Calculated properties

crystal; symmetry; system; experimental value; method; remark; result
GaCoF6; #148; -; -; r2SCAN meta-GGA; -; "crystal density 4.355 g cm⁻³; average nearest-neighbor distance 1.899 Å; unit-cell parameter a 4.922 Å; unit cell dimension c 13.23 Å; mean distance between the gallium site and the 6 closest atoms 1.897 Å"
Ta5WMn4; P4/mmm; at 3 GPa; -; r2SCAN meta-GGA; -; density of states within about 0.2 eV of the Fermi energy 0.462 states/eV per atom
BaSrIn2Sb2; #164; -; -; r2SCAN meta-GGA; -; E_f -0.80 eV atom⁻¹
BaCaCu2As2; #164; -; -; r2SCAN meta-GGA; -; density of states within about 0.2 eV of the Fermi energy 0.098 states/eV per atom
Co6GaAl5; #65; +0.5% biaxial strain in the (001) plane; -; r2SCAN meta-GGA; -; cell volume per atom 11.4 Å3/atom
Mo3Co2NiSi3; #156; +1% uniaxial strain along [1-100]; -; WC; -; density of states within about 0.2 eV of the Fermi energy 0.597 states/eV per atom
TiFe3Al2; #123; -2.4% biaxial strain in the (001) plane; -; DFT (PBEsol); -; cell volume per atom 11.5 Å3/atom
Cd2Zr3O8; #12; +1% biaxial strain in the (010) plane; -; HSE06 hybrid DFT; -; "calculated smallest valence-to-conduction band gap at the same k-point 4.847 eV; elastic strain energy 1.767 meV/atom; mean in-plane stress σ∥ (positive = tensile) 2.229 GPa"
Al3Se3S; #166; -; -; DFT (PBEsol); -; K0 72 GPa
Sc2CI2; #164; -; -; HSE06+D3(BJ); -; E_f -1.35 eV atom⁻¹
Y3N2; R-3m; -; -; r2SCAN+rVV10; -; calculated band-gap energy 0.00 eV
Ba2MnWO6; #225; at 10 GPa; -; HSE06 hybrid DFT; -; calculated band-gap energy 1.91 eV
AsS2; #12; -; -; r2SCAN+D3(BJ); -; hole effective mass mh* harmonically averaged over directions 0.411 m0
Hf4Pd3Au; #6; -; -; r2SCAN+D3(BJ)-ATM; -; cell volume per atom 18.7 Å3/atom
La3CuHfS7; #173; -; -; HSE06 hybrid DFT; doubtful: it relaxed to a cell whose proportions differ from the given one's by over 8%; calculated band-gap energy 3.01 eV
Cr3Si-type Mo3Pt; -; at 10 GPa; -; AM05; -; density of states within about 0.2 eV of the Fermi energy 0.960 states/eV per atom
bcc V; -; -2% biaxial strain in the (111) plane; unstrained V (Im-3m): volume 13.86 Å³/atom (diffraction); TM; -; cell volume per atom 13.2 Å3/atom
InAl4P4As; #44; -; -; GFN1-xTB (tight binding); -; elastic Debye temperature θD 363.1 K
Mg4SSe2Te; #42; -; -; BLYP; -; cell volume per atom 28.4 Å3/atom
KYIn2I6; #146; -; -; HSE06 hybrid DFT; -; cell volume per atom 47.9 Å3/atom
Sr9Te2SeC9; #189; -; -; HSE06 hybrid DFT; -; calculated band-gap energy 1.80 eV
YAu3Si2; #191; -; -; HSE06 hybrid DFT; -; lowest q = 0 optical phonon frequency ν_opt (minus sign if imaginary) -50.59 1/cm
Sr2Cu2Al; #166; +2.4% biaxial strain in the (0001) plane; -; r2SCAN meta-GGA; -; cell volume per atom 30.7 Å3/atom
USn; #123; -; -; DFT (PBEsol); -; calculated band-gap energy 0.00 eV
VZrPt2S8; P3m1; at 1.5 GPa; -; r2SCAN+D3(BJ); -; magnetic moment per atom 0.09 μB per atom
KGaBr6; #1; on the lattice of RbGaBr6; -; DFT (PBEsol); doubtful; CBM effective mass 1.96 m0
FeIrPt6; I4/mmm; -; -; WC; -; magnetic moment per atom 0.55 μB per atom
BiGaO3; #99; -; -; HSE06+D3; -; "calculated smallest valence-to-conduction band gap at the same k-point 3.863 eV; hole effective mass mh* harmonically averaged over directions 0.646 m0"
CoPtNi2; #119; -; -; WC; -; magnetic moment per atom 0.86 μB per atom
Li2GeSe3; Cc; -; -; DFT (PBEsol); doubtful; CBM effective mass 0.35 m0
WMo3SSe7; #6; -; -; vdW-DF2; -; E_f -0.57 eV atom⁻¹
PdAu5Cu4; #65; -; -; EAM (force field); -; "G_VRH 35.03 GPa; Hill-averaged Young's modulus 97.04 GPa; Voigt-Reuss-Hill Poisson ratio ν_VRH 0.385; polycrystalline longitudinal sound velocity 3.516 km/s; polycrystalline transverse sound velocity 1.521 km/s; elastic Debye temperature θD 208.6 K"